Computed values

| Crystal | Space group | System | Theory | Remark | Result | measured |
|---|---|---|---|---|---|---|
| NiAs-type ScTe | P63/mmc | +2% uniaxial strain along [1-100], other dimensions held | HSE06 | - | theoretical band gap 0.00 eV | - |
| Mg3ZnO4 (magnesium zinc oxide) | P4/mmm | -4.5% strain along the [100] axis, no transverse cell relaxation | HSE06 | - | theoretical band gap 4.66 eV | - |
| In4PAs3 | P-4m2 | - | HSE06 | - | theoretical band gap 0.62 eV | - |
| Cu2HgSnS4 | I-42m | - | r2SCAN | - | volume 21.3 Å³/atom | - |
| RbAuS (rubidium gold sulfide) | P-6m2 | keeping the RbAgS lattice | r2SCAN | - | mean distance to the nearest neighbour 2.857 Å; mean distance from the Au site to its 3 nearest neighbours 2.525 Å | - |
| Nb2WTiSi4 | Pmm2 | - | PBEsol | - | energy of formation -0.38 eV/atom | - |
| scandium digermanide | Cmcm | uniaxial strain ε = +1.2% along [001] | PET-OMAD-S (machine-learned potential) | - | energy relative to the unstrained cell 0.932 meV/atom; uniaxial stress, positive in tension 1.443 GPa | - |
| Hf-Ta-Al compound HfTaAl4 | F-43m | keeping the HfZrAl4 lattice | SCAN | - | theoretical band gap 0.00 eV | - |
| Fe-Pd-Pt compound Fe4PdPt3 | C222 | - | PBEsol | - | bulk modulus 224 GPa | - |
| Ra2ZnTeO6 | Fm-3m | - | r2SCAN | doubtful | hole mass (harmonic mean over directions) 1.692 m_e | - |
| CsRbHgGeSe4 | I222 | - | PET-OMAD-S (machine-learned potential) | - | transverse speed of sound in a polycrystal 1.328 km/s; elastic Debye temperature 141.9 K | - |
| Cd2HgSnS4 (cadmium mercury tin sulfide) | Pmm2 | - | r2SCAN+SOC | - | volume 27.4 Å³/atom | - |
| K2LaYO4 (potassium lanthanum yttrium oxide) | P2/m | [010]–[001] shear strain: +3.38% | r2SCAN | - | lowest optical phonon at the zone centre (negative if imaginary) 86.47 cm⁻¹; mean electronic relative permittivity 3.415; long-wavelength refractive index (mean over directions) 1.848 | - |
| Ga2Se3S2 | Cm | - | HSE06+D3(BJ) | - | mean electron mass 0.22 m_e | - |
| Cr2InB2 (chromium indium boride) | Cmmm | uniaxial strain ε = +1.5% along [010] | HSE06 | - | density of states within about 0.2 eV of the Fermi level 0.496 states/eV per atom; energy relative to the unstrained cell 1.527 meV/atom; uniaxial stress, positive in tension 3.126 GPa | - |
| Rb3PSe4 | I-43m | on the lattice of Rb3SbSe4 | PBEsol | - | theoretical band gap 1.85 eV | - |
| Al2SiSe | I-42d | - | TASK | - | hole mass (harmonic mean over directions) 0.569 m_e | - |
| AgCuHgGeSe4 | I-4 | - | PBEsol | - | bulk modulus 61 GPa | - |
| Hg2ZnSe3 (mercury zinc selenide) | P3m1 | P = 2 GPa | Stillinger-Weber (force field) | without LO-TO splitting | top optical phonon 324 cm-1 | - |
| Li3AuSe2 (lithium gold selenide) | R-3c | - | PBEsol | - | lowest optical phonon at the zone centre (negative if imaginary) 43.89 cm⁻¹; mean electronic relative permittivity 6.820; long-wavelength refractive index (mean over directions) 2.611; birefringence (extraordinary less ordinary index) 0.665 | - |
| Bi3S3O2 | I4/mmm | - | rVV10 | without LO-TO splitting | top optical phonon 489 cm-1 | - |
| wurtzite beryllium telluride | P6_3mc | P = 4 GPa | GFN1-xTB (tight binding) | - | volume 20.5 Å³/atom | - |
| Ta-Cr-Co compound Ta2CrCo | Fm-3m | - | LDA | - | density of states within about 0.2 eV of the Fermi level 0.919 states/eV per atom; mean Fermi velocity 2.955 10⁵ m/s; spin polarisation near the Fermi level 20.39 %; largest spin moment on one atom 0.682 μB | - |
| HgTl2PbCl4 | C2/m | - | HSE06 | - | theoretical smallest direct gap 3.393 eV; hole mass (harmonic mean over directions) 0.600 m_e | - |
| TiNbCo4Al2 | Pmm2 | - | HSE06 | - | density of states within about 0.2 eV of the Fermi level 0.452 states/eV per atom | - |
| Pt5Se6Te4 | P3m1 | - | HSEsol | - | density of states within about 0.4 eV of the Fermi level 0.256 states/eV per atom | - |
| Cu3Au-type HfIr3 | - | - | SOGGA | - | density of states within about 0.2 eV of the Fermi level 0.670 states/eV per atom; mean Fermi velocity 5.127 10⁵ m/s | - |
| tetradymite-type Bi2Te2Se | R-3m | +3.6% shear strain between [11-20] and [1-100] | rev-vdW-DF2 | without LO-TO splitting | top optical phonon 145 cm-1 | unstrained Bi2Te2Se (R-3m): highest zone-centre phonon = 154.7 cm⁻¹ (4 K, Raman scattering) |
| hexagonal gallium(II) sulfide | - | uniaxial strain ε = +2% along [11-20] | SevenNet-0+D3(BJ) (machine-learned potential) | - | volume 21.4 Å³/atom | unstrained GaS (P63/mmc): volume = 21.57 Å³/atom (diffraction) |
| Ba2AgAs (barium silver arsenide) | Fm-3m | - | PBEsol | doubtful | static permittivity 53.5 | - |
| Ge5C3 | I-42m | - | GFN1-xTB (tight binding) | - | hole mass (harmonic mean over directions) 0.262 m_e; shear modulus (Hill average) 72.75 GPa; Young's modulus (Hill average) 182.2 GPa; elastic constant C11 197.6 GPa; elastic constant C12 84.37 GPa | - |
| Au2Ca2BiSb (gold calcium bismuth antimonide) | P-4m2 | - | r2SCAN | - | density of states within about 0.4 eV of the Fermi level 0.087 states/eV per atom; highest zone-centre vibration of the computed cell 199.0 cm⁻¹; energy of mixing from AuCaBi and AuCaSb in the F-43m structure 2.145 meV/atom | - |